Calculated properties

trigonal MgZn<sub>5</sub>S<sub>4</sub>Se<sub>2</sub> [P3m1], (0001) in-plane biaxial strain of +2%, no out-of-plane cell relaxation
functional: GGA-PBEsol
static dielectric constant: 9.6

CsAu [Fm-3m]
functional: r2SCAN meta-GGA
volume: 48.2 Å³/atom
experimental value: CsAu (Pm-3m): volume = 38.60 Å³/atom (293 K, diffraction)

Mo2Se3Te [P-6m2]
functional: rVV10
hole mass (harmonic mean over directions): 0.871 m_e
shear modulus (Hill average): 29.78 GPa
Young's modulus (Hill average): 73.85 GPa
elastic constant C11: 149.0 GPa
elastic constant C12: 38.13 GPa

monoclinic Ga<sub>6</sub>Sb<sub>3</sub>Se<sub>2</sub>S [C2/m]
functional: SG4
density of states within about 0.4 eV of the Fermi level: 0.374 states/eV per atom

tetragonal CsRb<sub>2</sub>TeF [P4/mmm]
functional: SevenNet-l3i5 (machine-learned potential)
shear modulus (Hill average): 5.82 GPa
Young's modulus (Hill average): 15.46 GPa
elastic constant C11: 26.10 GPa
elastic constant C12: 11.81 GPa
elastic constant C13: 7.42 GPa
elastic constant C33: 29.09 GPa

tetragonal SrCu<sub>2</sub>O<sub>2</sub> [I4<sub>1</sub>/amd], uniaxial strain ε = +2% along [001]
functional: PET-OMat-S (machine-learned potential)
mean lattice thermal conductivity at 300 K: 2.239 W/(m K)
lattice thermal conductivity across the c axis at 300 K: 2.216 W/(m K)
lattice thermal conductivity along the c axis at 300 K: 2.286 W/(m K)
mean lattice thermal conductivity at 300 K with a single isotope of each element: 2.246 W/(m K)

hexagonal Fe<sub>3</sub>PbGe<sub>2</sub> [P-6m2]
functional: DFT-LDA
magnetic moment: 0.97 μB/atom

rhombohedral MgSiO<sub>3</sub> [R32]
functional: DFT-LDA
elastic Debye temperature: 956.6 K
experimental value: MgSiO3 (enstatite, Pbca): Debye temperature = 731 K (298 K, from elastic constants, from room-temperature elastic moduli)

tetragonal BaZnAgGe<sub>2</sub> [I-4m2]
functional: GGA-PBEsol
bulk modulus: 64 GPa

In2AlP2As [P3m1]
functional: N12
formation energy: -0.24 eV/atom

post-perovskite MgGeO3 [Cmcm], -0.5% biaxial strain in the (100) plane
functional: CHGNet 0.3.0 (machine-learned potential)
volume: 9.4 Å³/atom
experimental value: unstrained MgGeO3 (C2/c): volume = 10.88 Å³/atom (293 K, diffraction)

cubic Mo<sub>3</sub>Ni [Pm-3n]
functional: HSE06 hybrid DFT
formation energy: 0.16 eV/atom

Zr5AlC2 [P-6m2]
functional: GGA-PBEsol
resistivity at 300 K: 42.7 μΩ cm

GaAsS3Se [P1]
functional: SevenNet-l3i5 (machine-learned potential)
shear modulus (Hill average): 8.71 GPa
Young's modulus (Hill average): 21.06 GPa
Poisson's ratio (Hill average): 0.210
longitudinal speed of sound in a polycrystal: 2.664 km/s
transverse speed of sound in a polycrystal: 1.615 km/s
elastic Debye temperature: 178.2 K

trigonal ordered Cd<sub>0.375</sub>Zn<sub>0.625</sub>S [P3m1]
functional: r2SCAN meta-GGA
remark: doubtful
mean lattice thermal conductivity at 300 K: 6.944 W/(m K)
lattice thermal conductivity along the c axis at 300 K: 4.932 W/(m K)

CuAg2C3N3S3 [Cm], +3.6% biaxial strain in the (001) plane
functional: PET-OMAD-S (machine-learned potential)
energy relative to the unstrained cell: 7.757 meV/atom
mean in-plane stress, positive in tension: 1.638 GPa

GeSi7 [Pmm2], +1% uniaxial strain along [001]
functional: GFN1-xTB (tight binding)
volume: 22.4 Å³/atom

tetragonal K<sub>2</sub>TiBr<sub>4</sub>Cl<sub>2</sub> [I4/mmm]
functional: PET-OMat-S (machine-learned potential)
volume: 31.7 Å³/atom

monoclinic Ca<sub>2</sub>Cu<sub>4</sub>Te<sub>3</sub>Se [Cm], P = 3 GPa
functional: HSE06 hybrid DFT
volume: 22.0 Å³/atom

tetragonal Pd<sub>2</sub>PtCu [P4/mmm], at the lattice parameters of Pd<sub>2</sub>PtAu
functional: N12
lowest optical phonon at the zone centre (negative if imaginary): 92.96 cm⁻¹

2H-InAs, uniaxial strain ε = +1.6% along [0001]
functional: DFT-LDA
volume: 27.5 Å³/atom
experimental value: unstrained InAs (F-43m): volume = 27.79 Å³/atom (diffraction)

monoclinic ordered MoS<sub>1.25</sub>Se<sub>0.75</sub> [Cm]
functional: r2SCAN+D3(BJ)
lattice constant a: 25.87 Å
lattice constant b: 3.218 Å
lattice constant c: 5.564 Å
density: 5.723 g/cm³
mean distance to the nearest neighbour: 2.429 Å
β of the conventional cell: 101.8 °

TiNbGaAl [Pmmm], -2% biaxial strain in the (100) plane
functional: r2SCAN meta-GGA
lattice constant a: 4.011 Å
lattice constant b: 3.924 Å
lattice constant c: 4.006 Å
density: 6.255 g/cm³
mean distance to the nearest neighbour: 2.804 Å
shortest distance from Al to its first shell of neighbours: 2.804 Å

tetragonal ordered CdTe<sub>0.5</sub>S<sub>0.5</sub> [P-4m2]
functional: HSE06 hybrid DFT
theoretical band gap: 1.37 eV

TaMnCoAl [F-43m]
functional: GGA-PBEsol
remark: doubtful: the gap is so narrow that the bands may be crossed or inverted
theoretical band gap: 0.12 eV

rhombohedral Ge<sub>8</sub>SSe<sub>3</sub>Te<sub>4</sub> [R-3m]
functional: rev-vdW-DF2
volume: 25.2 Å³/atom

tetragonal GaAl<sub>5</sub>As<sub>6</sub> [P-4m2], at the lattice parameters of GaAl<sub>5</sub>P<sub>6</sub>
functional: B1WC
theoretical smallest direct gap: 1.962 eV

rhombohedral Ca<sub>2</sub>Pt<sub>3</sub>Rh [R-3m]
functional: GGA-PBEsol
density of states within about 0.2 eV of the Fermi level: 0.403 states/eV per atom
shear modulus (Hill average): 72.32 GPa
Young's modulus (Hill average): 187.2 GPa
elastic constant C11: 260.0 GPa
elastic constant C12: 103.2 GPa
elastic constant C13: 94.00 GPa

monoclinic CsBeAs [C2/m]
functional: r2SCAN meta-GGA
static dielectric constant: 9.5

rhombohedral TaNbCuAl<sub>3</sub> [R3m], uniaxial strain ε = -1% along [1-100]
functional: GGA-PBEsol
theoretical band gap: 0.00 eV

triclinic Sn<sub>3</sub>As<sub>2</sub>SeS<sub>5</sub> [P1], ε<sub>biax</sub> = -1% in the (010) plane
functional: GGA-PBEsol
energy relative to the unstrained cell: 0.620 meV/atom
mean in-plane stress, positive in tension: -0.395 GPa

monoclinic HgAuBi<sub>2</sub>As<sub>2</sub> [Pm]
functional: PET-OMat-S (machine-learned potential)
formation energy: 0.07 eV/atom